When Zn6S2Se3Te in P3m1 is calculated with PET-MAD-S 1.6 (machine-learned potential), the GH is 29.47 GPa, the aggregate Young's modulus Y (VRH) is 76.31 GPa, the c11 is 102.5 GPa, the c12 is 44.59 GPa, the c13 is 35.23 GPa and the c33 is 122.7 GPa.
We ran GGA-PBEsol on platinum dibismuthide (PtBi2) in P31m and found that its DOS near EF (about ±0.4 eV) is 0.412 states/eV per atom.
We ran DFT-LDA on HfSSe in P3m1 (under +4.5% shear between [1-100] and [11-20]) and found that its E_strained − E_unstrained is 7.950 meV atom⁻¹ and its shear stress component is 2.574 GPa.
We ran GGA-PBEsol on Ce3TaO6Cl3 in P63/m (+1.6% biaxial strain in the (0001) plane) and found that its highest spin magnetic moment among all atomic sites is 0.662 Bohr magnetons, its E_strained − E_unstrained is 4.477 meV atom⁻¹ and its average in-plane stress (σxx + σyy)/2 (tensile > 0) is 3.222 GPa.
When fergusonite lutetium tantalate in C2/c is calculated with vdW-DF-cx (remark: doubtful: it includes the strain energy of another functional's geometry), the ΔE (vs. P-4m2 phase) is -163.5 meV atom⁻¹.
We ran GGA-PBE on BaPb2Sn3O9 in P4/mmm (ε_biax = +2% in the (001) plane) (remark: doubtful) and found that its harmonic average of the effective mass of holes over crystal directions is 1.661 m₀ and its E_strained − E_unstrained is 9.010 meV atom⁻¹.
We ran SevenNet-l3i5+D3(BJ) (machine-learned potential) on GeCrTe3 in R-3 (-1% biaxial strain in the (0001) plane) and found that its atomic volume is 26.9 Å3/atom. As measured, unstrained GeCrTe3 (R-3) has a volume of 27.36 Å³/atom (270 K, diffraction).
We ran r²SCAN on W2PtGe5 in P4/mmm and found that its atomic volume is 15.9 Å3/atom.
We ran GGA-PBEsol on IrPd2Au3 in C2/m (ε_biax = -2.4% in the (100) plane) and found that its unit-cell parameter a is 9.560 Å, its lattice parameter b is 2.728 Å, its cell length c is 7.831 Å, its density is 17.71 g cm⁻³, its mean nearest-neighbour (NN) spacing is 2.728 Å and its shortest bond length from Au to its first coordination sphere is 2.728 Å.
When ordered Sn1.5Ge0.5SiN4 in Pm is calculated with GGA-PBEsol, the unit-cell parameter a is 8.233 Å, the lattice parameter b is 3.176 Å, the cell length c is 8.263 Å, the density is 5.271 g cm⁻³, the mean nearest-neighbour (NN) spacing is 1.843 Å and the cell angle beta (conventional cell) is 119.5 °.
We ran GFN1-xTB (tight binding) on a sheet of MoSSe (+2% biaxial strain in its plane) and found that its E_strained − E_unstrained is 7.725 meV atom⁻¹ and its avg. in-plane σ2D (tension > 0) is 1.883 N/m.
We ran DFT-LDA on W2ZrS6 in P3m1 (remark: doubtful) and found that its DOS near EF (about ±0.2 eV) is 0.131 states/eV per atom.